DFT results

Compound  Space group  System  Functional  Remark  Volume per atom [A^3/atom]  measured
UCoGa  P-62m  -  r²SCAN  doubtful  17  -
K4BeAsP  R3m  -  PET-OMAD-S (machine-learned potential)  -  32  -
TaMnCu6  P4/mmm  -  GGA-PBEsol  -  13  -
CrNi5  P4/mmm  -  MACE-MPA-0 (machine-learned potential)  -  11  -
Xe  P63/mmc  -3.6% biaxial strain in the (0001) plane  DFT-LDA  -  47  -
NbVO5  P4/nmm  -  PET-OMAD-S (machine-learned potential)  -  13  -
NiAs-type PtSn  P63/mmc  -  r²SCAN  -  20  volume = 19.91 Å³/atom (diffraction)
tetragonal SrSnO3  I4/mcm  at 3 GPa  GGA-PBEsol  -  13  SrSnO3 (Pnma) at ambient pressure: volume = 13.07 Å³/atom (diffraction)
CsMg2Hg2As3  Pmmm  -  GGA-PBEsol  -  26  -
ordered TiIn0.5Al0.5  P4/mmm  (100) in-plane biaxial strain of +0.8%  GGA-PBEsol  -  17  -
FeSbSe  P2_1/c  -  GGA-PBEsol  -  17  -
V2MoS8  Cmm2  -  GGA-PBEsol  -  25  -